According to LDA, a (010)-oriented surface of cesium triiodide (Pnma) (13.6 Å thick) has a CBM depth below vacuum of 4.2 eV.
According to r2SCAN, Sr2S3 (I41md) has a mass density of 3.571 g/cm³, a mean distance to the closest neighbouring atom of 2.621 angstrom, a cell parameter a of 5.755 angstrom, a lattice constant c of 15.24 angstrom and an average distance from Sr to its 5 nearest neighbors of 3.019 angstrom.
At the PBE level, a cobalt substitutional on silver (Co_{Ag}) in chalcopyrite silver aluminum sulfide (site fraction 1/8) (remark: doubtful) shows a calculated maximum gap around the Fermi energy of 0.466 eV. In experiments on undoped AgAlS2 (I-42d), the band gap is 3.13 eV (single crystal, room-temperature gap).
At the PBEsol level, a (100)-oriented surface of hafnium titanate (P2_1) (14.6 Å thick) shows a valence band maximum below the vacuum level of 7.3 eV.